First-principles data

compound  space group  case  theory  average volume per atom [Å^3/atom]  measured
AlTaO4  Cmc21  -1.5% uniaxial strain along [001]  PET-OMat-S (machine-learned potential)  12.1  unstrained AlTaO4 (C2/m): volume 11.73 Å³/atom (diffraction)
NbWCo₄  P6̄m2, No. 187  -  PET-OMat-S (machine-learned potential)  12.4  -
lutetium niobate  P2/c, No. 13  under biaxial strain of +0.75% in the (001) plane  GGA-PBEsol  11.8  -
Bi2O3  P-3m1  at 3 GPa  r2SCAN meta-GGA  15.0  Bi2O3 (P-421c) at ambient pressure: volume 16.88 Å³/atom (diffraction)
NbTiCN  P3m1, No. 156  -  MACE-MPA-0 (machine-learned potential)  10.8  -
cadmium oxide  P4₂/mnm, No. 136  -  PBE+D4  17.4  CdO (Fm-3m): volume 12.95 Å³/atom (diffraction)
demicheleite-(I) (bismuth sulfoiodide)  Pnma, No. 62  -  PET-OMAD-S+D3(BJ) (machine-learned potential)  27.2  volume 29.62 Å³/atom (diffraction)
ordered Ga₀.₅In₀.₅Sb  P3m1, No. 156  -  PET-OMAD-S (machine-learned potential)  31.5  -
ordered Cd₀.₂₅Hg₀.₇₅Se₀.₁₂₅S₀.₁₂₅Te₀.₇₅  R3m, No. 160  -  Stillinger-Weber (force field)  31.8  -
Li₂CoCl₄  Cmmm, No. 65  under biaxial strain of -3% in the (001) plane  GGA-PBE  18.6  -
PdPtCo₂O₄  P2/m, No. 10  -  PET-MAD-S 1.6 (machine-learned potential)  10.2  -
YGa2Al2N5  Cm  -  PET-OMAD-S+D3(BJ) (machine-learned potential)  9.8  -